We ran WC on Ta2HfNbV2C4 (space group Pm) and found that its calculated E$_g$ is 0.00 eV.
When trigonal SnSiC$_2$ (space group P3m1) (P3m1 order with 38% unlike pairs) is calculated with PBEsol, the average electron effective mass is 0.38 m₀.
When monoclinic Sc$_5$InN$_6$ (space group C2/m) is calculated with PET-OMat-S (machine-learned potential), the V/N is 11.8 Å³ per atom.
We ran LDA on tetragonal Pb$_2$SnGe (space group P$\bar{4}$m2) (remark: without LO-TO splitting) and found that its highest-frequency Γ mode without LO–TO splitting is 181 cm-1.
We ran PBEsol on tetragonal RbCuAlN$_2$ (space group P$\bar{4}$m2) (remark: doubtful: it includes the strain energy of another functional's geometry) and found that its formation energy per atom is -0.15 eV/atom.
We ran PW91 on Pb3SnTi2O9 (space group P-3m1) and found that its calculated E$_g$ is 2.29 eV.
When Ge4OS3 (space group Pm) (-2.4% uniaxial strain along [010]) is calculated with SCAN, the calculated E$_g$ is 1.06 eV.
When Bi2RuFeO6 (space group R3) (+1.6% uniaxial strain along [0001], other dimensions held) is calculated with PBEsol, the net magnetization is 0.39 μ_B/atom.
We ran PET-OMAD-S+D3(BJ) (machine-learned potential) on brookite (TiO$_2$) (+1.5% uniaxial strain along [010]) and found that its V/N is 10.5 Å³ per atom. Experiment gives unstrained TiO2 (Pbca) a volume of 10.72 Å³/atom (diffraction).
When cubic TiW (space group Pm$\bar{3}$m) (-1.2% uniaxial strain along [111]) is calculated with r²SCAN, the calculated E$_g$ is 0.00 eV.
We ran GLLB-SC on tetragonal rutile SnO$_2$ (-1% biaxial strain in the (001) plane) and found that its average electron effective mass is 0.23 m₀. As measured, unstrained SnO2 (P42/mnm) has an electron mass of 0.3 m_e (density-of-states).
We ran PBE+D3(BJ) on monoclinic CaMgCl$_4$ (space group C2/m) and found that its average electron effective mass is 0.52 m₀.
We ran PBE+D3(BJ) on trigonal Sn$_4$ZrSe$_{10}$ (space group P$\bar{3}$m1) and found that its formation energy per atom is -0.57 eV/atom.
When tetragonal BaSrHfTiO$_6$ (space group P4/nmm) (-1.5% biaxial strain in the (001) plane) is calculated with PBEsol, the V/N is 12.9 Å³ per atom.
When monoclinic HfZrSe$_4$ (space group Pc) is calculated with PBEsol, the V/N is 22.5 Å³ per atom.
When a freestanding sheet of C (-1% uniaxial strain in its plane, at right angles to a shortest lattice vector) is calculated with PBE (remark: doubtful: the k-mesh, or the interpolation on it, may be too coarse), the energy difference ΔE with respect to the unstrained lattice is 2.349 meV per atom and the uniaxial stress (tension positive) is -3.214 N/m.